Computed values

## hexagonal Rb₂Ag₂SeTe [P6̄m2], (101̄0)-plane biaxial strain: -2%
ωB97X results
calculated lowest direct band-gap energy E_dir: 4.737 eV

## orthorhombic BeCd₂Te₃ [Cmc2₁]
B1WC results
calculated lowest direct band-gap energy E_dir: 2.249 eV

## orthorhombic SnHfO₄ [Pmmm]
HSE06 results
calculated lowest direct band-gap energy E_dir: 3.840 eV

## tetragonal SrLi₂SiTe₄ [I4̄2m]
LDA results
calculated lowest direct band-gap energy E_dir: 0.569 eV

## ScAsO4 [P21/c]
HSE06 results
calculated lowest direct band-gap energy E_dir: 3.801 eV

## Rb3SbTe3 [R3m]
B3PW91 results
calculated lowest direct band-gap energy E_dir: 2.164 eV

## cubic Ba₂BiTaO₆
PBEsol+SOC results
calculated lowest direct band-gap energy E_dir: 1.972 eV
experiment: Ba2BiTaO6 (R-3): band gap 3.2 eV (film, 40 nm, optical absorption)

## SrAl2B2O7 [R32], on the lattice of CaAl2B2O7
HSE06 results
calculated lowest direct band-gap energy E_dir: 6.632 eV

## rhombohedral Sn₂GeSi₇ [R3m]
SCAN+rVV10 results
calculated lowest direct band-gap energy E_dir: 0.493 eV

## zinc-blende ZnS [F-43m], +1% biaxial strain in the (110) plane
GW (G0W0 from HSE06) results
calculated lowest direct band-gap energy E_dir: 3.774 eV
experiment: ZnS (sphalerite, F-43m): band gap 3.8 eV (p-type)

## C [Fd-3m], +1.2% uniaxial strain along [111]
MS0 results
calculated lowest direct band-gap energy E_dir: 6.562 eV
experiment: unstrained C (diamond, Fd-3m): smallest direct gap 7.12 eV (single crystal, 133 K, reflectance)

## tetragonal PbTiO₃ [P4mm], ε_[100] = -2.4%, uniaxial
HSE06 results
calculated lowest direct band-gap energy E_dir: 3.803 eV

## Ba2In2O5 [P4/mmm]
HSE06 results
calculated lowest direct band-gap energy E_dir: 2.372 eV
experiment: Ba2In2O5 (Ima2): optical gap 2.94 eV (at an unstated temperature, by diffuse reflectance spectroscopy, on a polycrystal)

## monoclinic KHF [C2/m]
HSE06 results
calculated lowest direct band-gap energy E_dir: 8.256 eV

## tetragonal TlNbO₃ [P4mm]
GGA-PBEsol results
remark: doubtful: it relaxed to a cell whose proportions differ from the given one's by over 8%
calculated lowest direct band-gap energy E_dir: 2.567 eV

## SrHfO3 [Cmcm]
TASK results
calculated lowest direct band-gap energy E_dir: 5.381 eV
experiment: SrHfO3 (Pnma): band gap 6.1 eV (film, spectroscopic ellipsometry)